{"formula": "AuCsBr2Cl", "sg": "I4/mmm, No. 139", "xc": "r2SCAN+rVV10", "Cs-site Vzz [×10²¹ V/m²]": -0.35, "EFG asymmetry parameter η at the Cs site": 0.00, "Cs quadrupolar coupling magnitude [MHz]": 0.029, "Cs NQR frequency ν_NQR (highest line) [MHz]": 0.006, "Br-site Vzz [×10²¹ V/m²]": 55.7, "EFG asymmetry parameter η at the Br site": 0.05}
{"formula": "GaPt6Ni2", "sg": "C2/m, No. 12", "xc": "DFT (r2SCAN)", "Pt–Ga nearest-neighbor distance [angstrom]": 2.55, "Ni–Pt nearest-neighbor distance [angstrom]": 2.63}
{"formula": "ordered Hf0.5Zr0.5Ga", "sg": "Amm2, No. 38", "xc": "DFT (r2SCAN)", "stiffness matrix element C11 [GPa]": 223, "stiffness matrix element C12 [GPa]": 104, "stiffness matrix element C13 [GPa]": 50.3, "stiffness matrix element C22 [GPa]": 181, "stiffness matrix element C23 [GPa]": 74.6, "stiffness matrix element C33 [GPa]": 291}
{"formula": "SbO2", "sg": "Pnna", "xc": "DFT (r2SCAN)", "dE_g/dP [meV/GPa]": 46.8, "calculated dE_g/d ln V [eV]": -5.68, "calculated rate of change of the minimum vertical gap with the natural logarithm of volume [eV]": -5.76, "bulk modulus [GPa]": 121, "measured": "SbO2 (C2/c): bulk modulus = 105 GPa (powder, 296 K, synchrotron XRD in a diamond anvil cell)"}
{"formula": "InZnBa4", "sg": "P4/mmm, No. 123", "xc": "r2SCAN+rVV10", "Drude plasma frequency [eV]": 2.72, "rms Fermi velocity ⟨v_F²⟩^(1/2) [×10⁵ m/s]": 4.56, "resistivity–mean free path product (ρλ) [×10⁻¹⁶ Ω m²]": 31.4, "smallest intraband plasma frequency [eV]": 1.22, "maximum plasma energy ħω_p [eV]": 3.22, "product of resistivity and electron mean free path along the most favourable axis [×10⁻¹⁶ Ω m²]": 22.7}
{"formula": "monoclinic Cu2SiS3", "sg": "Cc", "xc": "r2SCAN shifted to the HSE06 gap", "calculated energy difference ΔE (absorption onset minus band gap) [eV]": 0.10, "absorption threshold for vertical transitions at α = 10 μm⁻¹ [eV]": 2.85, "α_direct at λ = 589 nm [per μm]": 4.2, "ideal solar cell efficiency for a 0.5 μm thick absorber with direct absorption only [%]": 23.9}
{"formula": "AlSi2Te6", "sg": "C2/c, No. 15", "xc": "r2SCAN+rVV10", "Si–Te nearest-neighbor distance [angstrom]": 2.50, "Al–Te nearest-neighbor distance [angstrom]": 2.74}
{"formula": "C5H4CdN10", "sg": "P-1", "xc": "r2SCAN+rVV10", "stiffness matrix element C44 [GPa]": 7.1, "stiffness matrix element C55 [GPa]": 9.1, "stiffness matrix element C66 [GPa]": 5.8, "stiffness matrix element C14 [GPa]": -1.3, "stiffness matrix element C15 [GPa]": -2.6, "stiffness matrix element C16 [GPa]": 0.1}